{"formula": "Ca-Mg-Sc compound CaMg4Sc", "sg": "P-6m2", "xc": "GGA-PBEsol", "ρ_calc [g/cm³]": 2.010, "mean distance to the closest neighbouring atom [Å]": 3.102, "lattice parameter a [Å]": 6.003, "lattice constant c [Å]": 9.646, "average nearest-neighbor distance at the 16-coordinate Sc site [Å]": 3.526}
{"formula": "Ga2AlP3 (gallium aluminum phosphide)", "sg": "I-4m2", "xc": "revPBE", "cell volume per atom [A^3/atom]": 21.5}
{"formula": "Fe6Co", "sg": "C2/m", "xc": "GGA-PBE", "minimum first-shell distance around Co [Å]": 2.454, "maximum distance from Co to its first-shell neighbors [Å]": 2.462}
{"formula": "Hf3CN2", "sg": "P2/m", "case": "+2% biaxial strain in the (100) plane", "xc": "r²SCAN", "mean density of states in a window of roughly ±0.4 eV centred on EF [states/eV per atom]": 0.253, "total energy per atom referenced to zero strain [meV atom⁻¹]": 16.65, "average in-plane normal stress (+ tensile, − compressive) [GPa]": 11.08}
{"formula": "GeSi2", "sg": "Cm", "xc": "HSEsol", "computed direct gap Eg,dir [eV]": 1.063}
{"formula": "ordered W0.75Mo0.25S2", "sg": "Imm2", "case": "-1% uniaxial strain along [100]", "xc": "PBE+D3(BJ)", "lattice parameter a [Å]": 3.121, "lattice parameter b [Å]": 24.26, "lattice constant c [Å]": 5.472, "ρ_calc [g/cm³]": 7.247, "mean distance to the closest neighbouring atom [Å]": 2.400, "minimum first-shell distance around W [Å]": 2.400}
{"formula": "SnSb7 (tin antimonide)", "sg": "R3m", "case": "-0.5% uniaxial strain along [11-20]", "xc": "GGA-PBE", "cell volume per atom [A^3/atom]": 31.6}
{"formula": "Ca-Sn compound CaSn", "sg": "Cmcm", "case": "+1% uniaxial strain along [001]", "xc": "GGA-PBE", "cell volume per atom [A^3/atom]": 30.8}
{"formula": "InGa2As3 (indium gallium arsenide)", "sg": "I-4m2", "case": "+1.6% biaxial strain in the (001) plane", "xc": "RPBE", "lowest q = 0 optical phonon frequency ν_opt (minus sign if imaginary) [1/cm]": 58.01}
{"formula": "La2Sc2N3F3", "sg": "Pm", "xc": "SevenNet-l3i5+D3(BJ) (machine-learned potential)", "remark": "without LO-TO splitting", "highest-frequency Γ mode without LO–TO splitting [1/cm]": 663}
{"formula": "In3GaP2As2", "sg": "Cm", "case": "+1% uniaxial strain along [010], other dimensions held", "xc": "r²SCAN", "total energy per atom referenced to zero strain [meV atom⁻¹]": 0.899, "applied uniaxial stress (σ > 0 for tension) [GPa]": 1.169}
{"formula": "ordered ZnS0.75Se0.25", "sg": "P3m1", "case": "+1% biaxial strain in the (0001) plane", "xc": "GGA-PBE", "ε⊥ (normal to the (0001) plane) [%]": -0.582}
{"formula": "In8O8STe3", "sg": "P4/mmm", "xc": "r²SCAN", "mean density of states in a window of roughly ±0.4 eV centred on EF [states/eV per atom]": 0.162}
{"formula": "GeSi3C3Sn", "sg": "P3m1", "case": "at 9 GPa", "xc": "r²SCAN", "volume change [%]": -5.645}
{"formula": "Sr2HfSnO6 (strontium hafnium tin oxide)", "sg": "P4/mcc", "xc": "GGA-PBE", "remark": "doubtful", "mh* (harmonic average over directions) [mₑ]": 2.386}
{"formula": "B1 RbBr", "xc": "HSE06@PBE", "computed band gap Eg [eV]": 5.47, "lab value": "band gap = 7.2 eV"}
{"formula": "BiSbSe3", "sg": "R3m", "xc": "PET-OMAD-S+D3(BJ) (machine-learned potential)", "enthalpy of formation [eV/atom]": -0.32}
{"formula": "Sr3Fe2Al7", "sg": "R-3m", "xc": "GGA-PBE", "magnetization M [μB per atom]": 0.00}
{"formula": "ScTaO4 (scandium tantalum oxide)", "sg": "P-4m2", "case": "on the lattice of AlTaO4", "xc": "DFT-LDA", "computed band gap Eg [eV]": 2.51}
{"formula": "ordered Sc0.5Al0.5N", "sg": "P3m1", "xc": "HSE03", "computed band gap Eg [eV]": 4.15}
{"formula": "Mg3Zn2Se5", "sg": "I4/mmm", "xc": "DFT-LDA", "enthalpy of formation [eV/atom]": -0.87}
{"formula": "Fe-Co-Pt compound Fe2Co3Pt", "sg": "Cmmm", "case": "-3% biaxial strain in the (001) plane", "xc": "GGA-PBE", "lattice parameter a [Å]": 4.044, "lattice parameter b [Å]": 12.01, "lattice constant c [Å]": 3.030, "ρ_calc [g/cm³]": 10.91, "mean distance to the closest neighbouring atom [Å]": 2.468, "minimum first-shell distance around Co [Å]": 2.448}
{"formula": "Si3Ge2Sn", "sg": "Imm2", "case": "-2.4% uniaxial strain along [100]", "xc": "GGA-PBEsol", "maximum distance from Si to its first-shell neighbors [Å]": 2.550, "average strain perpendicular to the loading direction [%]": 0.517}
{"formula": "PbSi3C2Ge2", "sg": "P3m1", "xc": "GFN1-xTB (tight binding)", "mean density of states in a window of roughly ±0.2 eV centred on EF [states/eV per atom]": 0.206}
{"formula": "InGaAl4N6 (indium gallium aluminum nitride)", "sg": "P3m1", "case": "at 10 GPa", "xc": "GGA-PBEsol", "lattice parameter a [Å]": 3.133, "lattice constant c [Å]": 15.32, "ρ_calc [g/cm³]": 4.800, "mean distance to the closest neighbouring atom [Å]": 1.885, "minimum first-shell distance around N [Å]": 1.844, "maximum distance from N to its first-shell neighbors [Å]": 2.037}
{"formula": "LaScAl2O6 (lanthanum scandium aluminum oxide)", "sg": "R32", "xc": "r²SCAN", "electron effective mass m* [mₑ]": 2.23}
{"formula": "Tl3VF8 (thallium vanadium fluoride)", "sg": "Cmcm", "xc": "r²SCAN", "largest atomic spin magnetic moment [μB]": 0.000}
{"formula": "ordered In0.5Ga0.5N", "sg": "P3m1", "case": "+1.5% biaxial strain in the (11-20) plane", "xc": "PET-OMAD-S (machine-learned potential)", "cell volume per atom [A^3/atom]": 13.7}
{"formula": "FeB (iron boride)", "sg": "Pnma", "case": "+1% uniaxial strain along [001]", "xc": "GGA-PBEsol", "magnetization M [μB per atom]": 0.55, "lab value": "unstrained FeB (Pnma): saturation moment per atom = 0.549 μB (powder, magnetometry)"}
{"formula": "Ge2Ga2Te5", "sg": "R3m", "xc": "rev-vdW-DF2", "cell volume per atom [A^3/atom]": 27.3}
{"formula": "rock-salt SiC", "sg": "Fm-3m", "case": "+1% biaxial strain in the (001) plane", "xc": "GFN1-xTB (tight binding)", "cell volume per atom [A^3/atom]": 9.4, "lab value": "unstrained SiC (24-layer polytype, R3m): volume = 10.37 Å³/atom (diffraction)"}
{"formula": "Pb3ZrTi2O9 (lead zirconium titanium oxide)", "sg": "Cm", "case": "+0.5% biaxial strain in the (001) plane", "xc": "WC", "mh* (harmonic average over directions) [mₑ]": 0.537}